{"formula": "BaMg3GeN4", "sg": "No. 8", "xc": "r2SCAN", "crystal density [g/cc]": 4.58, "energy relative to competing phases [meV atom⁻¹]": 17, "atomization energy per atom [eV atom⁻¹]": 4.16}
{"formula": "barium metaniobate", "sg": "No. 55", "xc": "r2SCANh", "computed band gap [eV]": 3.94, "measured": "BaNb2O6 (C2221): band gap 3.84 eV (powder, diffuse reflectance)"}
{"formula": "half-Heusler GdPdBi", "xc": "r2SCAN", "maximum local moment m_max [μ_B]": 7.07, "μ_0M_s [T]": 0.00, "magnetic energy difference ΔE = E_other − EFM (lowest-energy other order) [meV per magnetic atom]": -9}
{"formula": "CdAlAsSe", "sg": "No. 160", "case": "carriers: electrons", "xc": "PBEsol, with HSE06's band energies", "acoustic-phonon resistivity share ρac/ρ for electrons (nearest 5%) [%]": 5, "m*_DOS (electrons, HSE06 bands) [m0]": 0.13}
{"formula": "Y2In", "sg": "No. 194", "xc": "r2SCAN+rVV10", "average volume per atom [Å³ per atom]": 28.1, "measured": "volume 28.26 Å³/atom (diffraction)"}
{"formula": "Ca4Te3S", "sg": "P4/mmm", "xc": "Boltzmann equation in r2SCAN+rVV10", "r2SCAN BTE mode-averaged phonon linewidth normalized by frequency at 300 K [%]": 13.78}
{"formula": "barium pyrovanadate", "sg": "No. 2", "xc": "Boltzmann equation in r2SCAN", "coherence fraction κC/(κP + κC) at 300 K from r2SCAN BTE calculations [%]": 28.90, "mode-averaged phonon linewidth normalized by frequency at 300 K with the r2SCAN meta-GGA [%]": 3.5}
{"formula": "SrAlO(BO3)", "sg": "No. 37", "xc": "PBEsol", "formation energy from the elements [eV atom⁻¹]": -2.94}
{"formula": "calcium oxide", "xc": "G₀W₀@r2SCAN", "computed difference between the direct and fundamental G0W0 band gaps without excitonic effects [eV]": 0.44}
{"formula": "HgIn2O4", "sg": "No. 227", "xc": "r2SCAN", "crystal density [g/cc]": 8.22, "energy relative to competing phases [meV atom⁻¹]": 23, "atomization energy per atom [eV atom⁻¹]": 3.79}
{"formula": "antifluorite Li2Se", "sg": "Fm-3m", "xc": "r2SCAN", "average volume per atom [Å³ per atom]": 17.9, "measured": "volume 18.05 Å³/atom (diffraction)"}
{"formula": "ordered MgSe0.2S0.8", "sg": "No. 139", "xc": "HSE06 with spin-orbit coupling", "electron density-of-states effective mass on the n side [m0]": 0.71, "computed smallest vertical gap relative to the band gap Eg [eV]": 0.14}
{"formula": "MgSbF5", "sg": "No. 14", "xc": "r2SCAN", "magnetization M [μB per atom]": 0.00}
{"formula": "Al8SbAs7", "sg": "F-43m", "xc": "r2SCAN", "crystal density [g/cc]": 3.78, "energy relative to competing phases [meV atom⁻¹]": 20, "atomization energy per atom [eV atom⁻¹]": 3.77}
{"formula": "Fe7Ge3", "sg": "No. 12", "xc": "r2SCAN", "average volume per atom [Å³ per atom]": 12.6}
{"formula": "TiPtZn2(331) surface", "sg": "No. 216", "xc": "r2SCAN", "E_surf [J m-2]": 1.71}